Calculated properties

InSn [Fd-3m]; MACE-MPA-0 (machine-learned potential); volume: 27.4 Å3/atom
ordered Ga0.8In0.2P0.8As0.2 [R3m]; LDA; volume: 21.4 Å3/atom
ordered Ga0.25Al0.75As [Amm2], -3% uniaxial strain along [100]; PBEsol; volume: 22.4 Å3/atom
Al2InP2As [Imm2]; PET-OMAD-S (machine-learned potential); volume: 22.7 Å3/atom
rocksalt tin monotelluride [Fm-3m]; PBE; volume: 33.3 Å3/atom [experiment: volume 31.45 Å³/atom (diffraction)]
TiNbSi2 [Cmmm]; PBE; volume: 15.4 Å3/atom
FeSi-type ruthenium monosilicide, +1.5% biaxial strain in the (001) plane; PBE; volume: 13.5 Å3/atom
HgNdMgNa [F-43m]; PET-OMat-S (machine-learned potential) (remark: not the ground state); volume: 26.7 Å3/atom
ordered Sc0.5In0.5Co3N [P4/mmm], -3% biaxial strain in the (001) plane; PET-OMat-S (machine-learned potential); volume: 11.0 Å3/atom
NaAlAsI [Fmmm]; PBE; volume: 28.1 Å3/atom
YInAlN3 [P4mm]; MACE-MPA-0 (machine-learned potential); volume: 12.5 Å3/atom
L12 La3In [Pm-3m], +2% biaxial strain in the (110) plane; RPBE; volume: 34.9 Å3/atom [experiment: unstrained La3In (Pm-3m): volume 32.88 Å³/atom (diffraction)]
TaW3Te8 [Imm2]; rev-vdW-DF2; volume: 25.7 Å3/atom
SbGaSe2Te [Cm], -1.5% biaxial strain in the (100) plane; PBE+D3(BJ); volume: 25.2 Å3/atom
HgCuAuI4 [P222]; PBE; volume: 37.5 Å3/atom
ordered Hg0.5Zn0.5Te [R3m], +1% biaxial strain in the (0001) plane; PET-OMAD-S (machine-learned potential); volume: 31.6 Å3/atom